Computed values

At the RPA@r2SCAN level, YLaGeN2O2 (P3m1) shows an enthalpy of formation of -1.88 eV per atom. According to DFT-HSE06, W2PbSrO8 (I-4) has a D_calc of 7.246 g/cm^3, an average nearest-neighbor distance of 1.923 Å, a lattice constant a of 5.482 Å, a c of 12.06 Å and a mean Pb-site bond distance (CN = 8) of 2.641 Å. At the DFT-r2SCAN level, Ni3Pd7 (C2/m) (remark: doubtful) shows a DOS within ~0.2 eV of E_F of 1.100 states/eV per atom and a spin polarization P close to the Fermi level of -69.95 %. At the DFT-r2SCAN level, beta-molybdenum monoboride (-0.8% uniaxial strain along [010]) shows a volume per atom of 10.3 Å3/atom. Experiment gives unstrained MoB (I41/amd) a volume of 10.23 Å³/atom (diffraction). At the DFT-PBEsol level, Hg3GeO4 (P1) shows an enthalpy of formation of -0.80 eV per atom. According to DFT-r2SCAN, PbFeSr2O6 (I4/m) (remark: not the ground state) has an enthalpy of formation of -2.07 eV per atom. At the LAK level, PtZrSSe3 (Pm) (remark: doubtful: it includes the strain energy of another functional's geometry) shows an enthalpy of formation of -0.90 eV per atom. At the DFT-r2SCAN level, Li6PO5I (F-43m) (+3% biaxial strain in the (001) plane) shows a CBM effective mass of 0.54 m_e. According to DFT-PBEsol, CuAuBr6 (P-3) has an enthalpy of formation of -0.22 eV per atom. At the optB88-vdW level, KTaO3 (potassium tantalate) (Pm-3m) (started as Pm-3m) shows a volume per atom of 12.9 Å3/atom. In the lab, it shows a volume of 12.69 Å³/atom (298 K, diffraction). According to vdW-DF-cx, In2Sc5N7 (C2/m) (C2/m order with 33% unlike pairs) has an enthalpy of formation of -1.73 eV per atom. At the DFT-PBEsol level, Ag2SrSeTe (P3m1) (-1.5% biaxial strain in the (10-10) plane) shows a volume per atom of 25.4 Å3/atom. According to DFT-PBEsol, MoCo3 (R-3m) has an enthalpy of formation of -0.09 eV per atom. As measured, MoCo3 (P63/mmc) has a formation enthalpy of -21.2 kJ/mol, or -0.05493 eV/atom (298 K, solid-electrolyte emf data). At the DFT-HSE06 level, Sn2Nb6As (P-62m) (on the lattice of Hf6Sn2As) shows a computed band gap of 0.00 eV. According to PET-OMat-S (machine-learned potential), Cs2NaFeI6 (P-3m1) has a G_VRH of 2.45 GPa, an E_VRH of 6.25 GPa, a stiffness matrix element C11 of 13.96 GPa, a stiffness matrix element C12 of 4.81 GPa, a stiffness matrix element C13 of -0.65 GPa and a stiffness matrix element C33 of 9.68 GPa. At the TPSS level, cubic KCdF3 (Pm-3m) shows an enthalpy of formation of -2.41 eV per atom. According to PET-OMat-S (machine-learned potential), Ga2LaAg3O6 (C2/m) (+1% uniaxial strain along [100]) has an E(ε) − E(0) of 0.565 meV atom⁻¹ and a σ (uniaxial, tension positive) of 1.246 GPa. According to PBEsol+SOC, MoTiV2S8 (Pmm2) has a computed band gap of 0.00 eV. According to DFT-HSE06, Sn4N2TeSe (P-6m2) (remark: doubtful) has a DOS within ~0.2 eV of E_F of 0.365 states/eV per atom. At the MACE-MPA-0 (machine-learned potential) level, PdCo3Mn (Imm2) shows a volume per atom of 12.3 Å3/atom. According to DFT-r2SCAN, Cu2La2O5 (Pbam) (-2.4% biaxial strain in the (001) plane) has a DOS within ~0.4 eV of E_F of 0.235 states/eV per atom and an average in-plane stress (tensile positive) of -6.903 GPa. According to DFT-HSE06, YSbS (P4/nmm) (remark: doubtful) has a computed band gap of 0.27 eV. At the DFT-r2SCAN level, Cs2SCl4Br2 (I4/mmm) shows a computed band gap of 2.04 eV. According to DFT-HSE06, In2Si2O7 (Fd-3m) (+1.8% shear strain between [001] and [110]) has an average nearest-neighbor distance of 1.856 Å, a d_min(In–first shell) of 2.034 Å and a longest In–neighbour distance in the first coordination sphere of 2.043 Å. According to DFT-PBEsol, RuIr3Co4 (C2/m) (spins 120° spiral) (remark: doubtful) has a relative energy vs. the run started with all spins parallel of 64.78 meV per Co atom. At the PBE0 level, orthorhombic ZnSiN2 (Pna21) shows a computed direct band gap of 5.897 eV. According to PET-OMat-S (machine-learned potential), BSiSbN4 (R3) has a volume per atom of 14.9 Å3/atom. According to DFT-HSE06, K2H4CoS2O10 (P-1) has a R(589 nm) of 4.558 %, a n(589 nm) of 1.543, an optical constant k at λ = 589 nm of 0.000, a n(193 nm) of 1.617 and an optical constant k at λ = 193 nm of 0.009. According to DFT-PBEsol, CrCsAs2S7 (C2) (remark: not the ground state; without LO-TO splitting) has a highest optical phonon frequency at Γ of 427 1/cm. According to DFT (LDA), Cu3K2RbSb2 (R-3m) has a CBM effective mass of 0.39 m_e. At the DFT-r2SCAN level, V2MgO5 (Cmcm) (-1.2% uniaxial strain along [001]) shows a volume per atom of 12.6 Å3/atom. At the rMGGAC level, C6H12N2S4 (P-1) shows a median energy of optical transitions of 5.967 eV.